In experiments on unstrained Se (P3221), the volume is 27.10 Å³/atom (diffraction). At the r2SCAN+rVV10 level, Se (selenium) (No. 152) (-1.5% biaxial strain in the (0001) plane) shows a volume of 26 Å³ per atom.

According to DFT-LDA, anti-NiAs-type niobium nitride (started as P63/mmc (form 2)) has a density of states within about 0.2 eV of the Fermi level of 0.207 states/eV per atom and a mean Fermi velocity of 4.586 10⁵ m/s.

According to DFT (PBE), NiCoAl2 (P4/mmm) has a density of states within about 0.2 eV of the Fermi level of 0.573 states/eV per atom and a mean Fermi velocity of 3.726 10⁵ m/s.

At the WC level, HfNbN2 (No. 156) shows a density of states within about 0.2 eV of the Fermi level of 0.696 states/eV per atom and a mean Fermi velocity of 2.751 10⁵ m/s.

According to MACE-MPA-0 (machine-learned potential), La2ScAlO6 (No. 87) (+3% biaxial strain in the (001) plane, other dimensions held) has an energy relative to the unstrained cell of 23.77 meV/atom and a mean in-plane stress, positive in tension of 9.587 GPa.

At the DFT (PBEsol) level, Hg2SnS2Te (No. 44) shows a density of 8.252 g/cm³, a mean distance to the nearest neighbour of 2.733 Å, a lattice constant a of 4.053 Å, a lattice constant b of 5.662 Å, a lattice constant c of 12.48 Å and a mean distance from the Hg site to its 6 nearest neighbours of 2.891 Å.

According to DFT (PBE), Ge3Si2C (No. 119) has a shear modulus (Hill average) of 65.33 GPa, a Young's modulus (Hill average) of 157.9 GPa, an elastic constant C11 of 178.6 GPa, an elastic constant C12 of 34.67 GPa, an elastic constant C13 of 55.53 GPa and an elastic constant C33 of 164.6 GPa.

At the GFN1-xTB (tight binding) level, CuPt-ordered Ga0.5Al0.5As shows a bulk modulus of 61 GPa.